DFT results

SrAu₂Al₂ (No. 129), (100) facet, 8.9 Å thick film by r2SCAN => work function 3.71 eV
IrCo4 (I4/mmm), (101) surface, 7.6 Å film by LDA => calculated band gap 0.00 eV
CaInBr3 (Cmcm), (010) surface, 13.8 Å film by PBEsol => surface energy 0.11 J/m²
V₂Ru₄GaSi (No. 131) by MS2 (remark: doubtful: it includes the strain energy of another functional's geometry) => formation energy -0.54 eV per atom
ZrMoWO₈ (No. 8) by rSCAN => calculated band gap 3.16 eV
IrNi₅Zn₆ (No. 65), (010) facet, 6.1 Å thick film by r2SCAN => density of states within about 0.2 eV of the Fermi level 0.532 states/eV per atom
SrSc2O4 (Fd-3m), Hg substituting for Sc, 1 in 8 by r2SCAN+rVV10 => net spin moment of the cell 1 μB, largest spin moment on one atom 0.211 μB
galena (lead sulfide) (No. 225), Sn substitutional on S (SnS), sublattice concentration 1/16 by HSE06 => calculated gap between filled and empty levels 0.000 eV
Ta2CrB6 (P6/mmm) by r2SCAN => density of states within about 0.4 eV of the Fermi level 0.228 states/eV per atom, spin polarisation near the Fermi level 3.77 %, largest spin moment on one atom 2.649 μB
chalcopyrite silver aluminum telluride, Na substitutional on Ag (NaAg), sublattice concentration 1/8 by HISS => calculated widest gap near the Fermi level 2.626 eV, calculated gap between filled and empty levels 2.626 eV [expt.: undoped AgAlTe2 (chalcopyrite, I-42d): band gap = 2.27 eV (direct)]
Pt₃Cu₄Al (No. 160), Au substitutional on Cu (AuCu) (site 3 of 4), 6.25% Au substitution by r2SCAN => lattice constant a 2.733 Å, lattice constant c 50.77 Å, mean distance from the doped site to its 12 nearest neighbours 2.667 Å, change in volume per atom 1.207 %
MgCdSeTe (No. 160), Bi substitutional on Cd (BiCd), sublattice concentration 1/16 by TM (remark: doubtful: the moment doesn't fit the electron count, so bands are partly filled on this k-mesh) => net spin moment of the cell 0.750 μB, largest spin moment on one atom 0.190 μB
YHOS (No. 11) by HSE06 => formation energy -2.23 eV per atom
In₆GaNAs₆ (No. 1), neutral As monovacancy (VAs) (site 5 of 6), supercell size: 42 atoms, reference: pure elements by LDA (remark: doubtful: it includes the strain energy of another functional's geometry) => formation energy 1.57 eV
Mg₆Ga₂N (No. 225) by HSE06 => calculated band gap 0.00 eV
ZrNiGe (No. 62), (100) facet, 6.5 Å thick film by r2SCAN => density of states within about 0.2 eV of the Fermi level 0.585 states/eV per atom
MgCdSTe (No. 160), Mn substitutional on Cd (MnCd) (next to 1 S and 3 Te), sublattice concentration 1/8 by WC => net spin moment of the cell 5 μB, largest spin moment on one atom 4.525 μB
Hf₃ZrS₂Se₆, neutral Hf monovacancy (VHf) (site 3 of 3) in a sheet, supercell of 36 atoms by HSEsol (remark: doubtful) => electron affinity 4.80 eV
Y2CoAl4Ge2, (001) film, about 10 Å thick (on the ordered crystal's own axes) by r2SCAN => work function 2.64 eV
VRuIr6 (P4/mmm) by r2SCAN => lattice constant a 5.403 Å, lattice constant c 3.818 Å
LuFe₂ (No. 194) by PBEsol => density of states within about 0.4 eV of the Fermi level 1.020 states/eV per atom, spin polarisation near the Fermi level -1.94 %, largest spin moment on one atom 1.585 μB [expt.: LuFe2 (Fd-3m): ordered moment = 1.67 μB (for Fe, polarized neutron scattering)]
Hf₂ZrC₂N (No. 164), (10-10) facet, 8.4 Å thick film by PBEsol => calculated band gap 0.00 eV
CsK₂Cr₃Te₆ (No. 12) by B3LYP => calculated band gap 1.20 eV
Hf₂Zr₂S₇Se (No. 156), neutral interstitial Hf (Hfᵢ), supercell of 48 atoms by HSE06+D3(BJ) (remark: doubtful) => net spin moment of the cell 0.500 μB, largest spin moment on one atom 0.063 μB
Zn₅S₂SeTe₂ (No. 8), (010) facet, 8.1 Å thick film by HSE06 => calculated band gap 3.00 eV
PtPd₈ (No. 139), neutral B in an interstitial position (Bᵢ), 27-atom host supercell, Pd-rich regime by PBEsol => formation energy -0.95 eV
ScAuOSe (No. 4), neutral Se antisite on the Au site (SeAu) (2-fold site), supercell of 32 atoms by HSE06 => calculated widest gap near the Fermi level 1.479 eV, calculated gap between filled and empty levels 0.000 eV
Ge2SbTeSe2 (Pm) by r2SCAN => calculated band gap 0.00 eV
Rb₃Tl₂AgO₂S (No. 115) by MS0 (remark: doubtful: the cell and its end members may not have kept one structure) => energy of mixing from Rb5AgO2S and Tl5AgO2S in the P4/mmm structure -13.08 meV/atom
ZrGe₃ (No. 63), (001) facet, 7.6 Å thick film by PET-OMat-S (machine-learned potential) => surface energy 0.92 J/m²
Hf₂SSe₃ (No. 156), Ta substitutional on Hf (TaHf) (next to 3 S and 3 Se), sublattice concentration 1/8 by r2SCAN+D3(BJ) => calculated gap between filled and empty levels 0.000 eV
Au3GaSn (P21/m), (100) surface, 10.9 Å film by r2SCAN => work function 4.59 eV